First-principles data

According to r²SCAN+D3(BJ), 27R-silicon carbide ([0001] axis strained uniaxially by -1%) has a ⟨ε∞⟩ of 6.593, a n∞ (orientational average) of 2.568 and a double refraction (ne − no) of 0.032. In experiments on unstrained SiC (6-layer polytype, P63mc), the size of the birefringence is 0.043 (at 589 nm, Thibault's sodium-light value). In experiments on unstrained SiC (phase not stated), the electronic permittivity is 6.5. In experiments on unstrained SiC (wurtzite, P63mc), the refractive index is 2.648 (at 589.5 nm).

At the DFT (r2SCAN) level, CdZnGe (Cmcm) (remark: doubtful: it relaxed to a cell whose proportions differ from the given one's by over 8%) shows a ΔEf of 0.2 eV per atom.

According to BLYP, Ni5Au (P4/mmm) has a computed E_gap of 0.0 eV.

At the DFT (r2SCAN) level, ordered Mg0.75Zn0.25O (Pmmm) shows a lattice parameter along the a axis of 2.985 angstrom, a cell length b of 4.213 angstrom, a c-axis length of 5.963 angstrom, a density ρ of 4.479 g cm⁻³ and a mean nearest-neighbour distance of 2.098 angstrom.

At the DFT (r2SCAN) level, IGZO (InGaZnO4) (R3m) ([1-100] axis strained uniaxially by +0.75%) shows a ΔE vs. the undeformed cell of 0.340 meV per atom and an applied uniaxial stress (σ > 0 for tension) of 1.247 GPa.

At the DFT-LDA level, ordered In0.2Al0.8P (I-4m2) (remark: doubtful) shows a me* of 0.37 m0.

According to DFT (r2SCAN), ordered In0.8Ga0.2P0.8As0.2 (I-4m2) has an orientationally averaged effective hole mass (harmonic average) of 0.155 m0.

At the DFT (r2SCAN) level, TiCrC2 (R3m) shows a lattice parameter along the a axis of 2.916 angstrom, a c-axis length of 15.00 angstrom, a density ρ of 5.586 g cm⁻³ and a mean nearest-neighbour distance of 2.051 angstrom.

At the DFT (r2SCAN) level, VCo3Al2 (P4/mmm) ([001] axis strained uniaxially by -2.4%) shows a lowest optical-branch frequency at the BZ center (negative for an imaginary mode) of 151.3 cm^-1.

At the CAM-B3LYP level, ordered Mg0.5Cd0.5O (R3m) (pressure: 4 GPa) shows a computed E_gap of 5.3 eV.

At the rVV10 level, WMo2S5Te (P3m1) ((0001) plane strained biaxially by -0.5%) shows a volume of 20 Å^3/atom.

According to DFT (PBEsol), RbKO (F-43m) (remark: doubtful) has an orientationally averaged effective hole mass (harmonic average) of 3.364 m0.

At the hybrid DFT (HSE06) level, SrLaAgIn (F-43m) shows a second-order elastic constant C44 of 27.65 GPa, a νH of 0.294, a longitudinal wave velocity of the polycrystalline aggregate of 3.283 km/s, a polycrystalline shear wave velocity of 1.774 km/s and a Debye temperature ΘD from the average sound velocity of 187.9 K.

At the DFT (PBEsol) level, CdIn2SnN4 (I-42m) shows a bulk elastic modulus of 133 GPa.

According to PBEsol on HSE06 bands + spin-orbit coupling, B2AsSb (R3m) (+0.8% biaxial strain in the (0001) plane) (remark: doubtful) has a direction-averaged hole drift mobility at 300 K of 3362 cm²/Vs and a μh,⊥ (⊥ to strained plane, T = 300 K) of 1359 cm²/Vs.

At the DFT-LDA level, HfSeTe (P3m1) ([11-20] axis strained uniaxially by +1.2%) shows an average DOS within approximately ±0.2 eV of the Fermi level of 0.234 states/eV per atom.

According to DSH, MgZnGeSe4 (I-4) (lattice parameters set to ZnCdGeSe4 values) has a computed minimum direct band gap of 3.413 eV.

At the DFT (PBEsol) level, cubic antiperovskite lithium oxybromide (remark: without LO-TO splitting) shows a highest Γ-point phonon frequency of 484 cm^-1.

At the hybrid DFT (HSE06) level, In2SnPb (I-4m2) shows a lowest optical-branch frequency at the BZ center (negative for an imaginary mode) of 58.93 cm^-1.

At the DFT (PBEsol) level, potassium tantalate (KTaO3) (R-3) shows a computed E_gap of 4.6 eV. Measurements on KTaO3 (perovskite, Pm-3m) find a band gap of 3.5 eV.

According to DFT (r2SCAN), Fe2GaB2 (Cmmm) has a lowest optical-branch frequency at the BZ center (negative for an imaginary mode) of 150.5 cm^-1.

According to DFT (r2SCAN), Ti2IrAg (P4/mmm) (on the lattice of Sc2IrAg) has an average DOS within approximately ±0.2 eV of the Fermi level of 0.982 states/eV per atom and an average Fermi velocity of 2.430 10⁵ m/s.

According to DFT (r2SCAN), SrYAu2Ga2 (P-3m1) (remark: without LO-TO splitting) has a highest Γ-point phonon frequency of 187 cm^-1.

At the PBEsol+DMFT level, TiTa2W3 (P2/m) shows a max. long-lived d moment (PM state) of 0.213 μB, an instantaneous d-shell moment (maximum over sites) of 1.604 μB and a m*/m_band of 1.069.